First-principles data

When a sheet of MoTe2 is calculated with rev-vdW-DF2, the unit cell dimension a is 3.539 angstrom, the mean nearest-neighbour distance is 2.731 angstrom and the thickness d from the bottommost to the topmost atom is 3.623 angstrom. We ran PBE+D3(BJ) on a 2D sheet of SSeW (bilayer, 0° twist, S at the hollow site) and found that its unit cell dimension a is 3.220 angstrom, its mean nearest-neighbour distance is 2.454 angstrom, its thickness d from the bottommost to the topmost atom is 9.527 angstrom and its center-to-center interlayer distance is 6.265 angstrom. We ran PBEsol on Pb$_3$SnTe$_4$ (R3m) and found that its unit cell dimension a is 9.058 angstrom, its unit-cell parameter c is 11.10 angstrom, its ρ is 7.903 g/cm³, its mean nearest-neighbour distance is 3.181 angstrom and its average distance from Te to its 6 nearest neighbors is 3.203 angstrom. When a sheet of InGaS2 (two layers, parallel, S over a hollow) is calculated with PBE+D3(BJ), the unit cell dimension a is 3.723 angstrom, the mean nearest-neighbour distance is 2.443 angstrom, the thickness d from the bottommost to the topmost atom is 12.84 angstrom and the center-to-center interlayer distance is 7.894 angstrom. We ran PBEsol on germania (I4$_1$/amd) and found that its unit cell dimension a is 3.722 angstrom, its unit-cell parameter c is 9.107 angstrom, its ρ is 5.509 g/cm³, its mean nearest-neighbour distance is 1.878 angstrom and its average distance from Ge to its 6 nearest neighbors is 1.895 angstrom. Experiment gives GeO2 (amorphous, vitreous) a density of 3.637 g/cm³ (298 K). When a 2D sheet of titanium ditelluride (2L, θ = 0°, Te aligned over a deeper Te atom) is calculated with PBE+D3(BJ), the unit cell dimension a is 3.673 angstrom, the mean nearest-neighbour distance is 2.749 angstrom, the thickness d from the bottommost to the topmost atom is 9.975 angstrom and the center-to-center interlayer distance is 6.456 angstrom. We ran PBE+D3(BJ) on a sheet of HfSeTe (two layers, parallel, Te over Te) and found that its unit cell dimension a is 3.804 angstrom, its mean nearest-neighbour distance is 2.735 angstrom, its thickness d from the bottommost to the topmost atom is 9.768 angstrom and its center-to-center interlayer distance is 6.394 angstrom. When wurtzite CdS (P63mc) is calculated with r²SCAN, the unit cell dimension a is 4.167 angstrom, the unit-cell parameter c is 6.773 angstrom, the ρ is 4.710 g/cm³, the mean nearest-neighbour distance is 2.547 angstrom and the average distance from Cd to its 4 nearest neighbors is 2.548 angstrom. Experiment gives it a = 4.15 Å (hP4) and a density of 4.82 g/cm³ (greenockite, hexagonal). When Sn2S2SeTe (P3m1) is calculated with PBE+D3(BJ), the unit cell dimension a is 3.794 angstrom, the unit-cell parameter c is 12.14 angstrom, the ρ is 5.574 g/cm³, the mean nearest-neighbour distance is 2.690 angstrom and the average distance from Sn to its 6 nearest neighbors is 2.724 angstrom. We ran rev-vdW-DF2 on GeSSeSn (Pm) and found that its unit cell dimension a is 4.425 angstrom, its b lattice parameter is 3.935 angstrom, its unit-cell parameter c is 11.07 angstrom, its ρ is 5.209 g/cm³, its mean nearest-neighbour distance is 2.593 angstrom and its β (conventional cell) is 90.09 °. When a 2D sheet of SeTe$_2$Y$_2$ (180°-twisted bilayer, Te-on-Y stacking) is calculated with PBE+D3(BJ), the unit cell dimension a is 4.195 angstrom, the mean nearest-neighbour distance is 2.959 angstrom, the thickness d from the bottommost to the topmost atom is 17.04 angstrom and the center-to-center interlayer distance is 10.10 angstrom. We ran PBE+D3(BJ) on a 2D sheet of AlCdInS$_4$ (bilayer, 180° twist, S above subsurface S) and found that its unit cell dimension a is 3.835 angstrom, its mean nearest-neighbour distance is 2.376 angstrom, its thickness d from the bottommost to the topmost atom is 21.99 angstrom and its center-to-center interlayer distance is 12.49 angstrom. We ran PBEsol on AgLi2Sb (Fm-3m) (remark: doubtful: the cell's symmetry or starting geometry may have kept it from a lower structure) and found that its unit cell dimension a is 6.462 angstrom, its ρ is 5.995 g/cm³, its mean nearest-neighbour distance is 2.798 angstrom and its average distance from Sb to its 8 nearest neighbors is 2.798 angstrom. When AgBiLi$_2$ (F$\bar{4}$3m) is calculated with r²SCAN, the unit cell dimension a is 6.792 angstrom, the ρ is 7.012 g/cm³, the mean nearest-neighbour distance is 2.941 angstrom and the average distance from Bi to its 8 nearest neighbors is 2.941 angstrom. When it is measured, a = 6.736 Å (diffraction). We ran PBE+D3(BJ) on a 2D sheet of SbScSe$_2$Te (0°-stacked bilayer with Te directly above non-interfacial Se) and found that its unit cell dimension a is 3.988 angstrom, its mean nearest-neighbour distance is 2.803 angstrom, its thickness d from the bottommost to the topmost atom is 16.40 angstrom and its center-to-center interlayer distance is 9.627 angstrom. We ran PBE+D3(BJ) on a 2D sheet of zirconium monochloride (bilayer, 180° twist, Cl on top of Cl) and found that its unit cell dimension a is 3.395 angstrom, its mean nearest-neighbour distance is 2.623 angstrom, its thickness d from the bottommost to the topmost atom is 15.18 angstrom and its center-to-center interlayer distance is 9.319 angstrom.